Calculated properties

Calculations on Cu2AlInSn2O8 (space group C2/m) with DFT-LDA yield a net magnetic moment of 0.00 μB per atom. Calculations on the (100) facet of YTiSi (space group #129) (10.1 Å thin film) with r2SCAN meta-GGA (remark: doubtful) yield a net magnetic moment of 0.30 μB per atom. With DFT (PBEsol), we obtain for the (100) facet of PtNi6 (space group #12) (15.0 Å thin film) a net magnetic moment of 0.60 μB per atom. Calculations on RuFeCl6 (space group #146) with DFT (PBE) yield a net magnetic moment of 0.75 μB per atom. Calculations on a sheet of NiSnBr6 (space group R3) (2 layers) with PW91 yield a net magnetic moment of 0.25 μB per atom. With DFT (PBE), we obtain for CuAl2-type CrSb2 (space group I4/mcm) a net magnetic moment of 0.68 μB per atom. Measurements on it find a saturation moment per atom of 0.4 μB (saturation moment). Calculations on Fe2CoNi3O8 (space group #166) with rSCAN yield a net magnetic moment of 1.07 μB per atom. Calculations on a (101) slab of BaMn2P2 (slab thickness of about 7 Å) with RPBE yield a net magnetic moment of 0.86 μB per atom. With DFT (PBEsol), we obtain for the (11-20) facet of MnTiSb2 (space group #164) (8.0 Å thin film) a net magnetic moment of 1.02 μB per atom. With MS2, we obtain for ZnCdNi4O8 (space group #119) a net magnetic moment of 0.29 μB per atom. With r2SCAN meta-GGA, we obtain for the (11-20) facet of Ru4Co3 (space group #166) (5.2 Å thin film) a net magnetic moment of 0.89 μB per atom. With DFT (PBEsol), we obtain for NbMn (space group #65) a net magnetic moment of 0.26 μB per atom. With DFT (PBE), we obtain for CoAu (space group #123) a net magnetic moment of 0.88 μB per atom. With DFT (PBE), we obtain for Na2Li4MnCl8 (space group I4/mmm) a net magnetic moment of 0.33 μB per atom. Calculations on Fe2RuCo3Ni6 (space group #8) with DFT (PBEsol) yield a net magnetic moment of 0.99 μB per atom. Calculations on the (10-10) surface of L11 NiCu (space group R-3m) (5.7 Å film) with r2SCAN meta-GGA (remark: doubtful) yield a net magnetic moment of 0.29 μB per atom. With PBE+D3(BJ), we obtain for a freestanding sheet of VPBr (space group #156) (number of layers: 1) a net magnetic moment of 0.33 μB per atom. Calculations on the (0001) facet of dhcp Co (9.9 Å thin film) with WC yield a net magnetic moment of 1.61 μB per atom. Calculations on the (11-20) facet of WCo (space group #187) (5.4 Å thin film) with r2SCAN meta-GGA yield a net magnetic moment of 0.66 μB per atom. Calculations on Hf2TiNbO8 (space group I-4m2) with r2SCAN meta-GGA yield a net magnetic moment of 0.08 μB per atom. With DFT (PBEsol), we obtain for a (10-10) film of Ti (about 14 Å thick, with Nb for the outermost Ti) a net magnetic moment of 0.00 μB per atom. With PBE+U, we obtain for KNa2CoF6 (space group #225) a net magnetic moment of 0.40 μB per atom. With DFT (PBE), we obtain for CsCl-type FeRh a net magnetic moment of 2.13 μB per atom. In experiments on FeRh (Pm-3m), the saturation moment per atom is 1.85 μB (CsCl-type, polycrystal, 52.0 at.% Rh; high-temperature ferromagnetic phase, extrapolated to 0 K, magnetization). Calculations on the (110) facet of B2 VFe (10.2 Å thin film) with DFT (PBE) (remark: doubtful) yield a net magnetic moment of 0.19 μB per atom. Calculations on a (110) slab of RhAl (thickness of about 8 Å, with substitution of the outermost Al by Fe) with PW91 yield a net magnetic moment of 0.96 μB per atom. Calculations on the (101) facet of LaMn2Si2 (space group #139) (11.1 Å thin film) with DFT-LDA yield a net magnetic moment of 0.89 μB per atom. Calculations on V2MoWO8 (space group #1) with DFT (PBE) (remark: doubtful) yield a net magnetic moment of 0.33 μB per atom. With DFT-LDA, we obtain for the (110) facet of CsCl-type CeTe (5.3 Å thin film) a net magnetic moment of 0.73 μB per atom. With DFT (PBEsol), we obtain for the (010) facet of FeCoB (space group #46) (7.5 Å thin film) a net magnetic moment of 1.03 μB per atom. With DFT (PBE), we obtain for the (001) facet of monoclinic Co3Se4 (10.7 Å thin film) a net magnetic moment of 0.21 μB per atom. Calculations on Fe3Pt6Ni2Ag (space group #12) with WC yield a net magnetic moment of 1.14 μB per atom. Calculations on the (110) facet of Heusler MnCo2Si (space group #225) (5.9 Å thin film) with DFT (PBEsol) yield a net magnetic moment of 1.05 μB per atom.